First-principles data

CsCrP₂S₇ (#5) by r²SCAN => formation enthalpy -0.7 eV per atom
Mg₄MnTe₄Se (#82) by r²SCAN+rVV10 => formation enthalpy -1.0 eV per atom
neodymium oxychloride (NdOCl) (#129) by r²SCAN => formation enthalpy -3.4 eV per atom; vs observed: formation enthalpy = -1010 kJ/mol (powder, 298 K, oxide melt drop solution calorimetry)
Sc2Te3 (C2/m) by r²SCAN+rVV10 => formation enthalpy -1.4 eV per atom
beta-LiErO₂ by r²SCAN => formation enthalpy -3.2 eV per atom
defect chalcopyrite mercury indium selenide by r²SCAN+rVV10 => formation enthalpy -0.6 eV per atom
Mg₂CdSeS₂ (#36) by r²SCAN+rVV10 => formation enthalpy -1.3 eV per atom
hexagonal diamond Si (P63/mmc) by r²SCAN => formation enthalpy 0.0 eV per atom